First-principles data

rocksalt hafnium carbide (space group Fm-3m, #225); PBEsol; volume 12 A^3/atom
Al$_{3}$Pt$_{2}$Ru (space group P2/m, #10); r²SCAN; calculated band gap E$_{g}$ 0.0 eV
Ni$_{2}$Pt$_{2}$SiGe$_{3}$ (space group I4mm, #107); PET-OMat-S (machine-learned potential); volume 15 A^3/atom
trigonal tellurium (space group P3$_{1}$21, #152), neutral vacancy, 27-atom cell; r2SCAN+rVV10; calculated gap between the highest occupied and lowest unoccupied levels 0.000 eV
rock-salt LiBr (space group Fm-3m); PBEsol; volume 20 A^3/atom [expt.: volume = 20.81 Å³/atom (diffraction)]
BiAlO3 (space group C2/m), (100) surface, 11.8 Å film; revTPSS; VBM depth below vacuum 5.9 eV
BiSbSe$_{2}$Te (space group R3m, #160); HSE03; calculated band gap E$_{g}$ 0.6 eV [expt.: BiSbSe2Te (phase not stated): band gap = 0.3 eV (single crystal, approximate, bulk gap of topological insulator)]
In2GaP3 (space group Imm2), (100) surface, 8.0 Å film; HSE06@PBE; calculated band gap E$_{g}$ 1.9 eV
tungsten digermanide(1 0 0) surface (space group I4/mmm, #139), 8.4 Å film; PBE; density of states N(E) averaged over approximately E$_{F}$ ± 0.2 eV 0.530 states/eV per atom
ordered W$_{0.25}$Mo$_{0.75}$N (space group P-6m2, #187), neutral H interstitial, 32-atom cell, from the pure elements; PBE; formation energy 1.7 eV
MoSiC$_{2}$ (space group P-4m2, #115), under +1% of biaxial strain in the (001) plane (on the ordered crystal's own axes); PBE; cell length a 3.172 Å; c 4.768 Å
NiFeB$_{2}$(0 1 0) surface (space group Pmn2$_{1}$, #31), 5.1 Å film; PBEsol (remark: doubtful); density of states N(E) averaged over approximately E$_{F}$ ± 0.2 eV 0.804 states/eV per atom
HfSiC$_{2}$ (space group P3m1, #156), La dopant on a Hf site (site 3 of 3), 1 in 12; SevenNet-l3i5 (machine-learned potential); substitutional energy 2.2 eV
rhombohedral GeBiSbTe4 (space group R3m, rhombohedral), two-dimensional (2D) nanosheet, 1 layer thick; r²SCAN (remark: doubtful); CBM depth below vacuum 4.8 eV
Al$_{2}$Sc$_{3}$YN$_{6}$ (space group P3m1, #156), neutral Y-site vacancy, 48-atom cell; PBE (remark: doubtful: the moment doesn't fit the electron count, so bands are partly filled on this k-mesh); total magnetic moment per cell 1.125 μ_B; largest single-site spin moment (m$_{max}$) 0.173 μ_B
GaAl$_{2}$B$_{3}$N$_{3}$P$_{3}$(10-10) surface (space group P31m, #157), 9.6 Å film; PBE0@PBE; CBM depth below vacuum 2.9 eV
W$_{2}$NbTa$_{3}$C$_{6}$ (space group P-62m, #189); r²SCAN; density of states N(E) averaged over approximately E$_{F}$ ± 0.4 eV 0.593 states/eV per atom; excess enthalpy over a mechanical mixture of P-6m2 TaNbC$_{2}$ and P-6m2 TaWC$_{2}$ 14.38 meV per atom
ordered Ba$_{0.5}$Ca$_{0.5}$Si$_{2}$ (space group P2/m, #10), Y dopant on a Ba site, 1 in 4; PBE; substitutional energy 0.1 eV
LuYCl$_{6}$ (space group C2, #5), nanosheet, 1 layer; vdW-DF-cx; calculated band gap E$_{g}$ 4.9 eV
AlGa$_{2}$N$_{3}$ (space group Imm2, #44); MACE-MPA-0 (machine-learned potential); volume 11 A^3/atom
wurtzite InP (space group P63mc), (10-10) surface, 3.6 Å film; PET-MAD-S 1.6 (machine-learned potential); E$_{surf}$ 0.5 J/m2 [expt.: InP (F-43m): surface energy = 0.86 J/m² ((110) face, fracture surface energy)]
zirconia(1 0 0) surface (space group P4$_{2}$/nmc, #137), 7.2 Å film; HSE06@PBE; CBM depth below vacuum 1.7 eV [expt.: ZrO2 (phase not stated): electron affinity = 2.4 eV]
AgCo(11-20) surface (space group P-6m2, #187), 5.4 Å film; RPBE (remark: doubtful: it includes the strain energy of another functional's geometry); E$_{surf}$ 1.0 J/m2
RuNi$_{3}$Si$_{8}$ (space group Pm-3m, #221); PET-OMat-S (machine-learned potential); K$_{0}$ 156 GPa